First-principles data

* Hf₆NiGe₂ (space group P-62m): PET-OMat-S (machine-learned potential) isotropic shear modulus μ (Hill approximation) 62.31 GPa, modulus of elasticity (Hill average) 160.6 GPa, second-order elastic constant C11 213.1 GPa, second-order elastic constant C12 84.77 GPa, second-order elastic constant C13 97.54 GPa, second-order elastic constant C33 161.5 GPa
* ScSi₂NbO₈ (space group I-4m2): PBEsol bulk elastic modulus 225 GPa
* MgGa2Se3Te (space group P1), +0.75% uniaxial strain along [010]: r2SCAN energy relative to the unstrained structure 0.162 meV per atom, uniaxial stress (tension positive) 0.253 GPa
* NaHgSbS₄ (space group I-4): PBEsol ε(0) 12
* Mg2Zn4TeSSe4 (space group C2/m): r2SCAN (remark: without LO-TO splitting) top zone-centre optical mode 307 cm-1
* Zn₃AgCu₂ (space group P4/mmm): HISS+SOC (remark: doubtful: it relaxed to a cell whose proportions differ from the given one's by over 8%) average volume per atom 14 Å3/atom
* YZrB₄ (space group Immm): r2SCAN total EPC strength λ 0.251, electronic MFP λe (T = 300 K) 16.60 nm
* SrPdF₆ (space group Fm-3m), with the lattice vectors of CaPdF₆: HSE06 ⟨dNN⟩ 1.919 angstrom, ⟨dNN⟩ (Sr site, 6-fold coordination) 2.282 angstrom
* Ti₄MoCu₃ (space group P4mm): LDA (remark: doubtful: it includes the strain energy of another functional's geometry) E_f 0.0 eV/atom
* VNi (space group P4/mmm): PBEsol+DMFT largest lasting magnetic moment of any d shell in the paramagnetic regime 0.227 μ_B, largest instantaneous d-shell magnetic moment 1.907 μ_B, quasiparticle mass renormalization 1.392
* SiSSe (space group Ima2): PBEsol on HSE06 bands + spin-orbit coupling one-third of the trace of the electron mobility tensor at room temperature 58.21 cm²/Vs, Tr(μh)/3 at room temperature 18.84 cm²/Vs
* BaMn₂Sb₂ (space group I4/mmm), [100] axis strained by +3%, remaining dimensions unchanged: MS-B86bl (remark: not the ground state) net magnetization 1.6 μ_B/atom
* LaBiO4 (space group I41/a): r2SCAN (remark: without LO-TO splitting) top zone-centre optical mode 629 cm-1
* ordered Sc₀.₂₅Ga₀.₂₅Al₀.₅N (space group P3m1): PBEsol bulk elastic modulus 179 GPa
* CaSc₂SnO₆ (space group R3): HSE06 computed bandgap energy 5.3 eV
* Cu₃BiSe₄ (space group P-43m): PET-OMat-S (machine-learned potential) lowest optical phonon frequency at Γ (imaginary shown as negative) 40.33 cm-1
* AlB₂ (space group P6/mmm): PBEsol average volume per atom 8 Å3/atom
* CrB-type ScSi, uniaxial strain ε = -3% along [010]: HISS lowest optical phonon frequency at Γ (imaginary shown as negative) 207.1 cm-1
* CaRuRhP2 (space group I-4m2): PBEsol basal-plane ρλ 18.61 10⁻¹⁶ Ω m², out-of-plane (c-axis) ρλ product 14.49 10⁻¹⁶ Ω m², Poisson's ratio (Voigt–Reuss–Hill average) 0.234, longitudinal sound speed in the polycrystalline material 6.256 km/s, transverse sound velocity vt of the polycrystalline aggregate 3.687 km/s, elastic Debye temperature θD 488.5 K
* V₃Te₄ (space group P6₃/m): r2SCAN E_f -0.3 eV/atom
* Al₂CO (space group P-4m2): PBEsol second-order elastic constant C13 123.2 GPa, second-order elastic constant C33 159.1 GPa, second-order elastic constant C44 133.9 GPa, Poisson's ratio (Voigt–Reuss–Hill average) 0.252, longitudinal sound speed in the polycrystalline material 9.529 km/s, transverse sound velocity vt of the polycrystalline aggregate 5.487 km/s
* TlLaF4 (space group P4/mmm): TM average volume per atom 18 Å3/atom
* TaRu (space group Pnma): PBEsol electrical resistivity at 300 K 48 micro-ohm cm
* PbGaAlO4 (space group P4/nbm): HSE06 computed bandgap energy 3.6 eV
* Cs₂Mg₂Si₂O₇ (space group P-31m): HSE06 E_f -2.4 eV/atom
* 2H-WSe2 (space group P63/mmc): vdW-DF-cx computed smallest valence-to-conduction band gap at the same k-point 1.493 eV [lab value: smallest direct gap = 1.62 eV (300 K, piezoreflectance)]
* ordered Cd₀.₂₅Hg₀.₂₅Zn₀.₅Se₀.₇₅Te₀.₂₅ (space group P1): PBEsol harmonic average of the effective mass of holes over crystal directions 0.088 m₀, isotropic shear modulus μ (Hill approximation) 20.11 GPa, modulus of elasticity (Hill average) 53.71 GPa, maximum phonon frequency at Γ (simulation cell) 213.4 cm-1, E_mix (ref. Cd₂Zn₂Se₃Te and Hg₂Zn₂Se₃Te, both C2) 0.380 meV per atom, Poisson's ratio (Voigt–Reuss–Hill average) 0.335
* Rb₂Na₂HgP₂ (space group R-3m): PBEsol E_f -0.3 eV/atom
* Na₂MoF₅ (space group P4/mmm): PBEsol (remark: not the ground state) E_f -2.3 eV/atom
* NbNi₂Al₃ (space group P4/mmm): PBEsol average volume per atom 13 Å3/atom
* RbAgCl2 (space group P4/nmm): PBEsol average volume per atom 29 Å3/atom
* Pd₈CuAu (space group Cmmm): PET-OMAD-S (machine-learned potential) E_f 0.0 eV/atom